DFT results

Within SevenNet-l3i5 (machine-learned potential), Pd8SiGe3 (P-6m2) is found to have an elastic constant C11 of 188.0 GPa, an elastic constant C12 of 206.2 GPa, an elastic constant C13 of 120.4 GPa, an elastic constant C33 of 168.8 GPa and an elastic constant C44 of 27.00 GPa.

SbGa₂AlP₄ (P4̄m2) was studied in MACE-MPA-0 (machine-learned potential), where its elastic constant C11 equals 112.6 GPa, its elastic constant C12 equals 36.84 GPa, its elastic constant C13 equals 53.68 GPa, its elastic constant C33 equals 84.01 GPa and its elastic constant C44 equals -102.6 GPa.

In experiments on SnO2 (P42/mnm), the C11 is 261.7 GPa (single crystal), the C12 is 177.2 GPa (single crystal), the C13 is 155.5 GPa (single crystal), the C33 is 449.6 GPa (cassiterite (rutile structure), 298 K) and the C44 is 103.1 GPa (single crystal, 300 K). rutile SnO₂ (P4₂/mnm) was studied in PET-OMat-S (machine-learned potential), where its elastic constant C11 equals -72.45 GPa, its elastic constant C12 equals 419.6 GPa, its elastic constant C13 equals 126.8 GPa, its elastic constant C33 equals 370.6 GPa and its elastic constant C44 equals 85.84 GPa.

AgMnSi (F-43m) was studied in SevenNet-l3i5 (machine-learned potential), where its elastic constant C11 equals 88.24 GPa, its elastic constant C12 equals 91.86 GPa and its elastic constant C44 equals -4.63 GPa.

Within MACE-MPA-0 (machine-learned potential), Cu3Fe (Fm-3m) is found to have an elastic constant C11 of 148.0 GPa, an elastic constant C12 of 153.7 GPa and an elastic constant C44 of 103.8 GPa.

Within PET-OMat-S (machine-learned potential), CoYTeSe (P3m1) (remark: doubtful: it relaxed to a cell whose proportions differ from the given one's by over 8%) is found to have an elastic constant C11 of 83.56 GPa, an elastic constant C12 of 29.83 GPa, an elastic constant C13 of 40.27 GPa, an elastic constant C33 of 105.7 GPa and an elastic constant C44 of -27.91 GPa.

Within PET-MAD-S 1.6 (machine-learned potential), RuTiCN (R3m) is found to have an elastic constant C11 of 427.3 GPa, an elastic constant C12 of 172.7 GPa, an elastic constant C13 of 97.73 GPa, an elastic constant C33 of 285.9 GPa and an elastic constant C44 of -2.89 GPa.

Within CHGNet 0.3.0 (machine-learned potential), Fe (Fm3̄m) is found to have an elastic constant C11 of 31.82 GPa, an elastic constant C12 of 53.48 GPa and an elastic constant C44 of 67.36 GPa.

Within SevenNet-l3i5 (machine-learned potential), NiRu₂IrGe₂ (P4̄m2) is found to have an elastic constant C11 of 242.9 GPa, an elastic constant C12 of 249.8 GPa, an elastic constant C13 of 207.9 GPa, an elastic constant C33 of 373.4 GPa and an elastic constant C44 of 34.81 GPa.

AuInCs₂Br₆ (Fm3̄m) was studied in GGA-PBEsol (remark: doubtful: the cell is unstable against strain in DFT), where its elastic constant C11 equals -34.78 GPa, its elastic constant C12 equals 65.74 GPa and its elastic constant C44 equals 9.61 GPa.

InLi₂Cl₅ (I4/m) was studied in GGA-PBE, where its elastic constant C11 equals 44.97 GPa, its elastic constant C12 equals 6.26 GPa, its elastic constant C13 equals 11.73 GPa, its elastic constant C33 equals 49.97 GPa and its elastic constant C44 equals -3.26 GPa.

Within SevenNet-l3i5 (machine-learned potential), PbPd₅Si (R3m) is found to have an elastic constant C11 of 135.8 GPa, an elastic constant C12 of 159.3 GPa, an elastic constant C13 of 83.03 GPa, an elastic constant C33 of 162.8 GPa and an elastic constant C44 of 18.53 GPa.

Within r2SCAN+rVV10, Al₂Mo (I4/mmm) (remark: doubtful: the cell is unstable against strain in DFT) is found to have an elastic constant C11 of 112.4 GPa, an elastic constant C12 of 228.8 GPa, an elastic constant C13 of 116.0 GPa, an elastic constant C33 of 233.2 GPa and an elastic constant C44 of 86.66 GPa.

fluorite HfH₂ (Fm3̄m) was studied in LDA (remark: doubtful: the cell is unstable against strain in DFT), where its elastic constant C11 equals 105.6 GPa, its elastic constant C12 equals 201.4 GPa and its elastic constant C44 equals -44.53 GPa.

bcc Ru was studied in GGA-PBEsol (remark: doubtful: the cell is unstable against strain in DFT), where its elastic constant C11 equals 63.08 GPa, its elastic constant C12 equals 441.1 GPa and its elastic constant C44 equals 198.2 GPa.

NbO₂ (P3̄m1) was studied in PBE+D3(BJ) (remark: doubtful: the cell is unstable against strain in DFT), where its elastic constant C11 equals 4.70 GPa, its elastic constant C12 equals 332.2 GPa, its elastic constant C13 equals 18.49 GPa, its elastic constant C33 equals 45.19 GPa and its elastic constant C44 equals 8.14 GPa.